DFT results

BaYFe$_{2}$O$_{5}$ (space group P4/mmm) was studied in PBEsol+SOC, where its calculated band gap equals 0.00 eV.
Cu$_{3}$HgZn (space group C2/c) was studied in r2SCAN+SOC, where its calculated band gap equals 0.00 eV.
Al$_{5}$N$_{2}$Sb$_{3}$ (space group Cm) (lattice fixed to that of Ga$_{5}$N$_{2}$Sb$_{3}$) was studied in DFT-PBEsol, where its calculated band gap equals 0.00 eV.
Rb$_{2}$K$_{2}$CdBi$_{2}$ (space group R$\bar{3}$m) (biaxial ε$_{∥}$ = +2%, (10$\bar{1}$0) plane) was studied in B3PW91, where its calculated band gap equals 1.18 eV.
Within DFT-r2SCAN, Rb$_{4}$OsO$_{4}$ (space group C2/m) is found to have a calculated band gap of 0.77 eV.
Within DFT (LDA), Sr$_{2}$Pt$_{6}$Si (space group C2/m) (uniaxial [100] strain of +3%) is found to have a calculated band gap of 0.00 eV.
UPt$_{4}$B (space group P6/mmm) (biaxial ε$_{∥}$ = +1%, (11$\bar{2}$0) plane) was studied in HISS, where its calculated band gap equals 0.00 eV.
Measurements on unstrained GaTaO4 (P2/c) find a band gap of 4.61 eV (powder, diffuse reflectance). wolframite-type gallium tantalate (biaxial ε$_{∥}$ = +1%, (001) plane) was studied in DFT-HSE06, where its calculated band gap equals 5.19 eV.
As measured, S (Fddd) at ambient pressure has a band gap of 2.6 eV (300 K). Within optB88-vdW, cyclododecasulfur (sulfur) (under an applied pressure of 4.5 GPa) is found to have a calculated band gap of 1.43 eV.
TiPt2S3Se3 (space group P3m1) (+1.6% biaxial strain in the (0001) plane, other dimensions held) was studied in HSEsol, where its calculated band gap equals 0.84 eV.
Within HSE12s, Cu$_{2}$Au$_{3}$Sb (space group Cmmm) is found to have a calculated band gap of 0.00 eV.
PbSnZnSe$_{3}$ (space group I4mm) (under an applied pressure of 4 GPa) was studied in DFT-HSE06, where its calculated band gap equals 0.00 eV.
LaSc3As4Se4 (space group Pm) was studied in DFT-r2SCAN, where its calculated band gap equals 0.20 eV.
Measurements on unstrained Bi2Sn2O7 (phase not stated) find an optical gap of 2.79 eV (powder, direct-transition Tauc plot, UV-vis diffuse reflectance). Within DFT-HSE06, pyrochlore bismuth stannate (biaxial ε$_{∥}$ = +2%, (110) plane) is found to have a calculated band gap of 3.79 eV.
VRu$_{3}$ (space group Pm$\bar{3}$m) was studied in MVS, where its calculated band gap equals 0.00 eV.
CrAl2 (space group Pnma) (spins ferromagnetic) was studied in LAK, where its calculated band gap equals 0.00 eV.
Be$_{2}$Cd$_{3}$SSe$_{4}$ (space group I$\bar{4}$m2) (lattice fixed to that of Be$_{2}$Zn$_{3}$SSe$_{4}$) was studied in GW (G0W0@r2SCAN), where its calculated band gap equals 2.50 eV.
ZrMoNi2Si4 (space group P4mm) was studied in BLYP, where its calculated band gap equals 0.00 eV.
D019 MoCo3 (space group P63/mmc) (-0.5% biaxial strain in the (0001) plane) was studied in PBEsol+SOC, where its calculated band gap equals 0.00 eV.
Within r2SCAN-L, TaTiV$_{2}$Pd$_{12}$ (space group I4/mmm) is found to have a calculated band gap of 0.00 eV.
Within DFT (LDA), V$_{3}$Se$_{2}$Te$_{4}$ (space group P3m1) (lattice fixed to that of Mo$_{3}$Se$_{2}$Te$_{4}$) is found to have a calculated band gap of 0.00 eV.
MgSn$_{3}$N$_{4}$ (space group Pm$\bar{3}$m) was studied in WC, where its calculated band gap equals 0.00 eV.
Cd$_{4}$Zn$_{4}$Se$_{7}$Te (space group Pmm2) was studied in SOGGA, where its calculated band gap equals 0.58 eV.
Within DFT-r2SCAN, Li6PO5Br (space group F-43m) is found to have a calculated band gap of 6.27 eV.
Ti5Co6Cu (space group Immm) was studied in vdW-DF-C09, where its calculated band gap equals 0.00 eV.
Ba$_{3}$Ag$_{2}$Sb$_{4}$ (space group C2/m) (+1.5% shear, axes [001] and [010]) was studied in DFT-HSE06, where its calculated band gap equals 0.00 eV.
Within HSEsol, Sr$_{2}$CdZnO$_{2}$S$_{2}$ (space group P3m1) is found to have a calculated band gap of 3.13 eV.
Within DFT-HSE06, Ag$_{3}$ZrSe$_{4}$ (space group Amm2) is found to have a calculated band gap of 0.00 eV.
Within DFT-HSE06, Ti$_{3}$V$_{2}$N$_{4}$ (space group C2/m) (under an applied pressure of 4 GPa) is found to have a calculated band gap of 0.00 eV.
Within rVV10, Pb$_{3}$GeSe$_{4}$ (space group R$\bar{3}$m) is found to have a calculated band gap of 0.00 eV.
ScPbIO$_{6}$ (space group P312) was studied in B3LYP, where its calculated band gap equals 3.64 eV.
Within DFT-PBEsol, RbKMg$_{2}$BiSb (space group C2) is found to have a calculated band gap of 0.79 eV.